First-principles data

At the DFT (r2SCAN) level, Ti3Ge [Pm-3n] (remark: without LO-TO splitting) shows a highest phonon wavenumber at q = 0 (without LO–TO splitting) of 351 1/cm.
According to PET-OMat-S (machine-learned potential), Na2BaSiSe4 [I-42m] (remark: without LO-TO splitting) has a highest phonon wavenumber at q = 0 (without LO–TO splitting) of 390 1/cm.
At the DFT (PBEsol) level, ordered Sc0.5In0.25Al0.25N [Cm] (remark: without LO-TO splitting) shows a highest phonon wavenumber at q = 0 (without LO–TO splitting) of 645 1/cm.
At the PET-OMAD-S (machine-learned potential) level, Ag2HgSnSTe3 [Cc] (remark: without LO-TO splitting) shows a highest phonon wavenumber at q = 0 (without LO–TO splitting) of 288 1/cm.
At the DFT (r2SCAN) level, Fe2CoGe [P4/mmm] (remark: doubtful; without LO-TO splitting) shows a highest phonon wavenumber at q = 0 (without LO–TO splitting) of 279 1/cm.
According to EAM (force field), Fe3Co2PtNi2 [Fmmm] (remark: without LO-TO splitting) has a highest phonon wavenumber at q = 0 (without LO–TO splitting) of 301 1/cm.
According to PET-OMat-S (machine-learned potential), BeHg3STe3 [Amm2] (remark: without LO-TO splitting) has a highest phonon wavenumber at q = 0 (without LO–TO splitting) of 436 1/cm.
According to DFT (PBEsol), PdRuSi2 [P4mm] (remark: without LO-TO splitting) has a highest phonon wavenumber at q = 0 (without LO–TO splitting) of 376 1/cm.
According to DFT (r2SCAN), AlB2-type hafnium diboride [P6/mmm] (remark: without LO-TO splitting) has a highest phonon wavenumber at q = 0 (without LO–TO splitting) of 816 1/cm.
According to PET-MAD-S 1.6 (machine-learned potential), K5H4Cl [R-3m] (remark: without LO-TO splitting) has a highest phonon wavenumber at q = 0 (without LO–TO splitting) of 743 1/cm.
At the PET-OMat-S (machine-learned potential) level, VGa12 [Im-3] (remark: without LO-TO splitting) shows a highest phonon wavenumber at q = 0 (without LO–TO splitting) of 186 1/cm.
At the DFT (LDA) level, zinc-blende GaSb [F-43m] (remark: doubtful: differences from other cells or methods may come from unequal k-meshes, smearings or other settings; without LO-TO splitting) shows a highest phonon wavenumber at q = 0 (without LO–TO splitting) of 231 1/cm. When it is measured, the highest zone-centre phonon is 225.6 cm⁻¹ (zinc blende, Raman scattering).
According to rVV10, C14H16Cu2N8S4 [P-1] (at 1.5 GPa) (remark: without LO-TO splitting) has a highest phonon wavenumber at q = 0 (without LO–TO splitting) of 3458 1/cm.
At the DFT (r2SCAN) level, CaF2-type nickel disilicide (+1.5% (001) biaxial strain) (remark: without LO-TO splitting) shows a highest phonon wavenumber at q = 0 (without LO–TO splitting) of 356 1/cm.
At the DFT (PBEsol) level, ordered In0.5Ga0.5Bi [Pmm2] (remark: without LO-TO splitting) shows a highest phonon wavenumber at q = 0 (without LO–TO splitting) of 126 1/cm.
At the PET-MAD-S 1.6 (machine-learned potential) level, HgZn5S5Se [P3m1] (remark: without LO-TO splitting) shows a highest phonon wavenumber at q = 0 (without LO–TO splitting) of 337 1/cm.
At the DFT (PBEsol) level, ordered Cd0.25Zn0.75S0.75Se0.25 [Cm] (remark: without LO-TO splitting) shows a highest phonon wavenumber at q = 0 (without LO–TO splitting) of 319 1/cm.
At the DFT (r2SCAN) level, ordered Cd0.5Hg0.5S0.5Te0.5 [P3m1] (+1.5% (11-20) biaxial strain) (remark: without LO-TO splitting) shows a highest phonon wavenumber at q = 0 (without LO–TO splitting) of 229 1/cm.
At the DFT (PBEsol) level, Ru2Co3PtAl6 [P4/mmm] (remark: without LO-TO splitting) shows a highest phonon wavenumber at q = 0 (without LO–TO splitting) of 395 1/cm.
At the DFT (LDA) level, cinnabar-type mercury selenide (remark: without LO-TO splitting) shows a highest phonon wavenumber at q = 0 (without LO–TO splitting) of 210 1/cm. Measurements on HgSe (F-43m) find a highest zone-centre phonon of 132 cm⁻¹ (far-infrared reflectivity).
According to PET-OMat-S (machine-learned potential), In3PAs2 [P-3m1] (remark: without LO-TO splitting) has a highest phonon wavenumber at q = 0 (without LO–TO splitting) of 171 1/cm.
According to DFT (PBEsol), Ti4Al3 [P6/mmm] (remark: without LO-TO splitting) has a highest phonon wavenumber at q = 0 (without LO–TO splitting) of 500 1/cm.
According to DFT (PBEsol), Au2GaPb2 [Cmc21] (remark: without LO-TO splitting) has a highest phonon wavenumber at q = 0 (without LO–TO splitting) of 210 1/cm.
According to hybrid DFT (HSE06), ZrRuCoGa [F-43m] (remark: without LO-TO splitting) has a highest phonon wavenumber at q = 0 (without LO–TO splitting) of 240 1/cm.